First-principles data

a Pourbaix diagram (r2SCAN+U, with tabulated energies of ions and oxides) gives TaCoBa2O6 (space group #127) (pH: 7, window: pH) a ΔG_pbx (pH 7, 1.23 V) of 0.20 eV atom⁻¹, a fraction of atoms, not counting oxygen and hydrogen, that pass into solution or the gas phase at pH 7 and a potential of 1.23 V of 50 % and a PBR based on oxygen-containing solid products (pH 7, 1.23 V) of 0.5.
DFT (r2SCAN) predicts that ordered Na0.5Li0.5BaF3 (space group #14) has a volume of 14.0 Å^3/atom.
DFT (r2SCAN) gives Rh2MnMg (space group #123) a magnetic moment of 0.00 Bohr magnetons per atom.
DD-r2SCANH gives elpasolite ScNaK2F6 (space group #225) a DD-r²SCANH E_g(min. direct) − E_g(fundamental) of 0.00 eV.
r2SCAN+rVV10 predicts that SrLi4P2 (space group #166) has a magnetic moment of 0.00 Bohr magnetons per atom.
r2SCANh predicts that HgHfB2O6 (space group #148) has a calculated energy band gap of 3.80 eV.
DFT (r2SCAN) gives CoRbO2 (space group #122) a density ρ of 4.61 g/cm^3, a decomposition energy (negative if stable) of 12 meV atom⁻¹ and a cohesive energy of 4.22 eV atom⁻¹. Experiment gives CoRbO2 (orthorhombic, Pbca) a density of 4.46 g/cm³ (powder, directly measured, not X-ray density).
DFT (r2SCAN) gives Cs2CdGeI6 (space group Amm2) a magnetic moment of 0.00 Bohr magnetons per atom.
DFT (r2SCAN) gives TlCuOF (space group Ima2) a largest altermagnetic splitting between spin-up and spin-down bands of 0.14 eV, an average altermagnetic spin splitting of 0.031 eV and an altermagnetic (AM) stabilisation energy ΔE = min(E_non-AM) − min(E_AM) of 1.0 meV per magnetic atom.
DFT (r2SCAN) predicts that Lu2SeF4 (space group #166) has a volume of 13.6 Å^3/atom.
hybrid DFT (HSE06) gives YLuLi2Te4 (space group #166) a volume of 28.2 Å^3/atom.
DFT (r2SCAN) predicts that Ir4Ni (space group #87) has a shear elastic modulus of 186 GPa and a modulus of elasticity in tension of 472 GPa.
r2SCAN+U gives Mn2TlF5 (space group #65) a density ρ of 5.74 g/cm^3 and a decomposition energy (negative if stable) of 33 meV atom⁻¹.
DFT (r2SCAN) gives Ag2Na (space group #227) a shear elastic modulus of 22 GPa and a modulus of elasticity in tension of 59 GPa.
DFT (r2SCAN) predicts that VNa2CsO4 (space group #121) has a calculated band gap volume deformation potential of -0.17 eV, a pressure derivative of the band gap of 3.9 meV per GPa and a calculated change in the minimum direct gap per unit volumetric strain of -1.27 eV.
DFT (r2SCAN) gives CeNiPt4 (space group P-6m2) a largest local moment of 0.86 μB, a magnetization of 0.00 T and a magnitude of the spin polarization at the Fermi level of 0.0 %.
hybrid DFT (HSE06) predicts that WK4O4Te (space group #8) has a calculated energy band gap of 2.98 eV.
DFT (r2SCAN) predicts that FeLaSiO5 (space group #15) has a magnetic moment of 0.00 Bohr magnetons per atom.
DFT (r2SCAN) gives Y3C2 (space group #164) a magnetic moment of 0.00 Bohr magnetons per atom.
PBE linear response, Monte Carlo predicts that Fe7Ge (space group #229) (transition: Curie) has a Curie temperature from linear-response exchange parameters of 959 K.
DFT (r2SCAN) gives Rb3Ag3As2 (space group R-3m) a density ρ of 5.03 g/cm^3, a decomposition energy (negative if stable) of -53 meV atom⁻¹ and a cohesive energy of 2.51 eV atom⁻¹.
r2SCAN+rVV10 predicts that AuTlS (space group #62) has a heat of formation of -0.28 eV atom⁻¹.
DFT (r2SCAN) predicts that VCuCsSe3 (space group #36) has a volume of 26.4 Å^3/atom.
r2SCAN+U predicts that MoCrAl2O6 (space group #146) has a density ρ of 5.13 g/cm^3 and a decomposition energy (negative if stable) of 54 meV atom⁻¹.